Computed values

GGA-PBEsol run on cubic LiYPdSn (F-43m) (remark: without LO-TO splitting) finished: highest phonon wavenumber at q = 0 (without LO–TO splitting) = 340 cm^-1
HISS run on Pd4SnBi (F-43m) (remark: without LO-TO splitting) finished: highest phonon wavenumber at q = 0 (without LO–TO splitting) = 283 cm^-1
EAM (force field) run on Ta5Al (Cmmm) (remark: doubtful: it relaxed to a cell whose proportions differ from the given one's by over 8%; without LO-TO splitting) finished: highest phonon wavenumber at q = 0 (without LO–TO splitting) = 259 cm^-1
HSE06 hybrid DFT run on hexagonal W2N (P6_3/mmc), (10-10) biaxial strain, ε = +1.5% (remark: without LO-TO splitting) finished: highest phonon wavenumber at q = 0 (without LO–TO splitting) = 575 cm^-1
rVV10 run on monoclinic TlCl2Br (Cm), at a pressure of 3 GPa (remark: without LO-TO splitting) finished: highest phonon wavenumber at q = 0 (without LO–TO splitting) = 239 cm^-1
PET-OMat-S (machine-learned potential) run on orthorhombic Sc2ZrTe4 (Cmmm) (remark: without LO-TO splitting) finished: highest phonon wavenumber at q = 0 (without LO–TO splitting) = 224 cm^-1
GGA-PBEsol run on orthorhombic Rh2Sn3Pb (Fmm2) (remark: without LO-TO splitting) finished: highest phonon wavenumber at q = 0 (without LO–TO splitting) = 220 cm^-1
r2SCAN+D4 run on wurtzite SiC, strained +3% in shear between [1-100] and [11-20] (remark: without LO-TO splitting) finished: highest phonon wavenumber at q = 0 (without LO–TO splitting) = 852 cm^-1 [experiment: unstrained SiC (3C (zinc blende), F-43m): highest zone-centre phonon = 797.5 cm⁻¹ (292 K, FTIR reflectance)]
GGA-PBEsol run on trigonal InGa3P2Sb2 (P3m1), lattice fixed to that of InAl3P2Sb2 (remark: without LO-TO splitting) finished: highest phonon wavenumber at q = 0 (without LO–TO splitting) = 337 cm^-1
GGA-PBEsol run on orthorhombic CdHgZn3Te5 (Imm2) (remark: without LO-TO splitting) finished: highest phonon wavenumber at q = 0 (without LO–TO splitting) = 189 cm^-1
r2SCAN meta-GGA run on trigonal LuHfSbO6 (P312) (remark: without LO-TO splitting) finished: highest phonon wavenumber at q = 0 (without LO–TO splitting) = 677 cm^-1
WC run on cubic MnGa (Pm-3m) (remark: without LO-TO splitting) finished: highest phonon wavenumber at q = 0 (without LO–TO splitting) = 257 cm^-1
r2SCAN meta-GGA run on monoclinic In2BiSbTe4 (P2/m) (remark: without LO-TO splitting) finished: highest phonon wavenumber at q = 0 (without LO–TO splitting) = 115 cm^-1
HSE06 hybrid DFT run on trigonal Sc3Te2Se (P-3m1) (remark: without LO-TO splitting) finished: highest phonon wavenumber at q = 0 (without LO–TO splitting) = 248 cm^-1
GGA-PBEsol run on cubic Er2CuAu (Fm-3m) (remark: without LO-TO splitting) finished: highest phonon wavenumber at q = 0 (without LO–TO splitting) = 117 cm^-1
r2SCAN+rVV10 run on Cd2STe (R-3m), at 2 GPa (remark: without LO-TO splitting) finished: highest phonon wavenumber at q = 0 (without LO–TO splitting) = 211 cm^-1